Computed values

At the HSE06 level, NH4(Cl2)2Cl [I-42m] shows a calculated least direct gap of 3.75 eV.
At the HSE06+D3 level, LiInSe [#62] shows a calculated least direct gap of 0.74 eV and a density of 5.23 g/cm³.
At the HSE06 level, P2Te4O13 [#14] shows a calculated least direct gap of 4.50 eV.
At the HSE06 level, K2Ti4O9 [#12] shows a calculated least direct gap of 4.88 eV. In experiments on it, the band gap is 3.54 eV (optical absorption edge).